PbO (Imma) by HSE -> calculated least direct gap 2.91 eV, density 8.20 g/cm³, energy above competing phases 38 meV/atom [expt.: PbO (P4/nmm): smallest direct gap 2.84 eV (300 K, optical absorption); PbO (phase not stated): density 9.3 g/cm³]
Al$_{2}$Rh (I4/mmm) by r²SCAN -> formation energy -0.84 eV/atom
Ba2ZrTiS6 (P21/c) by DD-r2SCANH with spin-orbit coupling -> calculated band gap 1.46 eV
InAu$_{5}$Ag$_{3}$ (C2/m) by r²SCAN -> volume 17.8 Å³/atom
Hf$_{5}$Cd$_{2}$N$_{4}$ (P6$_{3}$/mmc) by r²SCAN -> magnetic moment 0.00 μB/atom
MgSc2Ga2O7 (Pm), (001) surface by r²SCAN -> surface energy 0.52 J/m2
TiLa$_{2}$O$_{5}$ (P2$_{1}$/c) by HSE -> formation energy -3.49 eV/atom
Al$_{3}$Hf$_{5}$C (P6$_{3}$/mcm) by r²SCAN -> shear modulus 82 GPa, Young's modulus 202 GPa
AlBeZnPN$_{4}$(10-1) (P2$_{1}$/c) by r²SCAN -> surface energy 1.83 J/m2
ZrAl3-type Pd$_{3}$Mn by r²SCAN -> density 10.44 g/cm³, energy above competing phases -4 meV/atom, cohesive energy 4.24 eV/atom, states at Fermi level 0.77 per eV per atom
Ga$_{5}$CoTi(102) (P4/mmm), no spin by r²SCAN -> surface energy 1.16 J/m2
VS (Cmcm) by HSE -> calculated band gap 2.45 eV
Ti$_{4}$BaO$_{6}$ (P4/mmm) by r2SCAN+U -> bulk modulus 175 GPa
TcTi$_{11}$Pb$_{12}$O$_{35}$F (P1) by r²SCAN -> volume 13.4 Å³/atom
ScNb11N20 (Pm) by r²SCAN -> magnetic moment 0.00 μB/atom
GaBe$_{2}$CuTe$_{4}$ (I-42m), Li-for-Be substitution by a hydrogen-like model (on r2SCAN+rVV10's band mass) (remark: a hydrogen-like estimate) -> defect's deepest level, from the nearer band edge 0.05 eV, dopant acceptor level above the valence-band top 0.05 eV
Mn2InN (Cmcm) by r²SCAN -> magnetic moment 0.00 μB/atom
Ru$_{3}$TiGe$_{2}$(0001) (P-3m1), slab: large by r²SCAN -> adsorption energy of C by r2SCAN 2.05 eV, adsorption energy of O by r2SCAN 0.60 eV, adsorption energy of C less that of O by r2SCAN 1.45 eV
FeMnAs (P-62m) by r²SCAN -> volume 14.2 Å³/atom [expt.: volume 13.38 Å³/atom (diffraction)]
TiHf$_{3}$O$_{8}$ (P-1) by r²SCAN -> formation energy -3.65 eV/atom
Ag16Cd7PdSi8Se24S8 (Cm) by HSEsol -> formation energy -0.45 eV/atom
LiGaS2 (Pna21) by r²SCAN -> volume 20.1 Å³/atom [expt.: volume 19.90 Å³/atom (diffraction)]
TaTl$_{3}$Te$_{4}$ (I-43m) by HSE -> calculated least direct gap 2.00 eV
W$_{16}$Nb$_{4}$Ta$_{14}$CsS$_{4}$ (P4/mmm) by r²SCAN -> elongation of the equilibrium shape 1, flatness of the equilibrium shape 8.73, share of the equilibrium shape on its main form of face 82 %, mean surface energy of the equilibrium shape 0.64 J/m², sphericity of the equilibrium shape 0.47